* ordered In0.5Ga0.5S0.25Se0.75 (space group P3m1, trigonal): r2SCAN+D3(BJ) calculated band gap 1.08 eV
* SrAgAs (space group P63/mmc): r2SCAN meta-GGA lattice constant a 4.537 Å, lattice constant c 8.387 Å; vs measured: a = 4.529, c = 8.291 Å (diffraction)
* Al6MoTi (space group C2/m, monoclinic), substitutional vanadium impurity at the molybdenum site, on 1 of 6 sublattice sites: r2SCAN meta-GGA lattice constant a 9.231 Å, lattice constant b 3.777 Å, lattice constant c 7.619 Å, mean distance from the doped site to its 12 nearest neighbours 2.764 Å, change in volume per atom -0.129 %
* La4BiSb (space group I4mm), (100) surface, 7.0 Å film: DFT (PBE) mean distance to the nearest neighbour 3.324 Å, distance between the film's outermost nuclei 5.873 Å, shortest distance between two atoms 3.245 Å
* IrPd (space group R-3m, rhombohedral), (10-11)-oriented surface, film 4.7 angstroms in thickness: PET-MAD-S 1.6 (machine-learned potential) surface energy 2.23 J/m²
* CoNi2 (space group P-3m1, trigonal), (0001)-oriented surface, film 18.0 angstroms in thickness: DFT-LDA density of states within about 0.2 eV of the Fermi level 1.272 states/eV per atom, spin polarisation near the Fermi level -74.76 %, largest spin moment on one atom 1.759 μB
* FeSe (iron(II) selenide) (space group P63mc, hexagonal), (10-10)-oriented surface, film 13.5 angstroms in thickness: DFT (PBE) (remark: not the ground state) magnetic moment 1.26 μB per atom
* C3NbTaW (space group Imm2, orthorhombic): PET-MAD-S 1.6 (machine-learned potential) formation energy -0.41 eV per atom
* chalcopyrite-type zinc tin phosphide, (110)-oriented surface, film 7.9 angstroms in thickness: DFT (PBEsol) electron affinity 4.54 eV; vs measured: ZnSnP2 (chalcopyrite, I-42d): electron affinity 4.25 eV
* δ1-molybdenum mononitride: DFT (PBE) density of states within about 0.2 eV of the Fermi level 0.560 states/eV per atom, mean Fermi velocity 6.143 10⁵ m/s
* Cd2Ni3Sn2 (space group C2/m, monoclinic), (001)-oriented surface, film 4.9 angstroms in thickness: DFT (PBE) surface energy 0.78 J/m²
* TaNbN2 (space group P-6m2), neutral Nb vacancy, 36-atom cell, from the pure elements: DFT (PBEsol) formation energy 3.83 eV